The (110) facet of GaHg2CuTe4 [I-42m, No. 121] was studied in r²SCAN+rVV10, where its surface energy σ equals 0.36 J/m2. Within DFT (r2SCAN), Ti7Ge2N10 [P-3m1, No. 164] is found to have a photon-energy span of the optically clear window above the lowest-lying plasmon mode of 0.00 eV, a hyperbolic bandwidth of 0.12 eV, a C* of 36, a L* value of 54, a redness (a*) of 34 and a CIE b* of 11. The (112) facet of N4H16NbW3O12 [I-4m2, No. 119] was studied in DFT (r2SCAN), where its vacuum work function equals 2.80 eV. Within DFT (r2SCAN), Ni4VO8PF2 [P21/c, No. 14] is found to have a shear modulus of 46 GPa and an E-modulus of 123 GPa. Within r²SCAN, harmonic, ZnNb2Zr2 [I4/mmm, No. 139] is found to have a frequency of the lowest-lying optic mode at the Brillouin-zone centre (r²SCAN, imaginary taken as negative) of 97 1/cm, a frequency of the top phonon branch at Γ at the r2SCAN level, ignoring LO-TO splitting of 211 1/cm, a r2SCAN minimum phonon frequency ω_min over cell-doubling modes (< 0 if imaginary) of 40 1/cm, a frequency of the most unstable phonon mode from r2SCAN (negative, or 0 if all modes are stable) of 0 1/cm, a phonon cutoff frequency from r2SCAN of 214 1/cm and an average phonon frequency (r2SCAN) of 143 1/cm. Within r²SCAN+DMFT at 600 K with J = 0.65 eV and a fixed double counting, Zn3Fe [Pm-3m, No. 221] (j: 0.65, double counting: fixed, bands: r2scan, kelvin: 600) (remark: with mostly assumed scattering) is found to have a κe(600 K) from paramagnetic DMFT of 20.2 W/m-K. Experimentally, CdVO3 (Pnma) has a net moment of 0.2 μB/atom (roughly, at 2 K, by SQUID magnetometry, on a polycrystal). Within r²SCAN+U, CdVO3 [P-1] is found to have a net magnetization of 0.20 μ_B/atom. Within Boltzmann equation in r²SCAN+rVV10, CoZnS2 [P-4m2, No. 115] (temperature: 300) is found to have an average relative linewidth ⟨Γ/ω⟩ at room temperature from the r2SCAN phonon Boltzmann equation of 1.29 % and a proportion of κL due to wave-like phonon tunnelling at room temperature (Boltzmann equation, r2SCAN) of 0.18 %.